- LiAg7 (No. 225), +1.5% shear strain between [001] and [110]: MACE-MPA-0 (machine-learned potential) energy relative to the unstrained cell 0.499 meV/atom, shear stress 0.603 GPa
- CoNi3GeSi3 (No. 6): GFN1-xTB (tight binding) (remark: doubtful: it relaxed to a cell whose proportions differ from the given one's by over 8%; without LO-TO splitting) top optical phonon 341 cm⁻¹
- AlB3N4 (No. 12), +1% biaxial strain in the (001) plane: rVV10 longest distance from N to its first shell of neighbours 1.579 Å, strain normal to the (001) plane 0.394 %
- CuScBr4 (C2/m): PBE+D3(BJ) volume 26.0 Å³ per atom
- CrZn2Te3 (No. 44), at 1.5 GPa: PBE longest distance from Te to its first shell of neighbours 2.689 Å, change in volume -3.236 %
- SnGeBi4Se8, sheet: PW91 ionization potential 5.42 eV
- HgMnSSe (No. 8), +4.5% biaxial strain in the (001) plane: LDA net moment 0.00 μB per atom
- Ag3Au2InSn2 (Pm), -0.8% uniaxial strain along [001]: PBEsol volume 20.0 Å³ per atom
- YCo3 (No. 166), -2.4% biaxial strain in the (0001) plane, other dimensions held: PBEsol calculated band gap 0.00 eV
- CoNi3SiGe3 (No. 6), +6.75% shear strain between [100] and [010]: MACE-MPA-0 (machine-learned potential) energy relative to the unstrained cell 19.80 meV/atom, shear stress 7.093 GPa
- Al2NP (No. 156): PBEsol energy of formation -0.69 eV per atom
- In2SeS, sheet, -1.5% biaxial strain in its plane: PBEsol energy relative to the unstrained cell 3.756 meV/atom, mean in-plane stress, positive in tension -1.206 N/m
- CuAlCl4 (No. 10), +1.2% uniaxial strain along [100]: HSE06 calculated smallest direct gap 3.659 eV [measured: unstrained CuAlCl4 (P-42c): optical gap 4.3 eV (powder, diffuse reflectance edge)]
- Sb2S3, two-dimensional (2D) nanosheet, +2.4% biaxial strain in its plane: PBE energy relative to the unstrained cell 5.067 meV/atom, mean in-plane stress, positive in tension 0.908 N/m
- Ta3VO10 (No. 6), -1.5% biaxial strain in the (100) plane: PBEsol volume 13.1 Å³ per atom
- Fe2CoPt (No. 160): PBE density 11.74 g/cm³, mean distance to the nearest neighbour 2.511 Å, lattice constant a 2.693 Å, lattice constant c 24.72 Å, mean distance from the Pt site to its 12 nearest neighbours 2.691 Å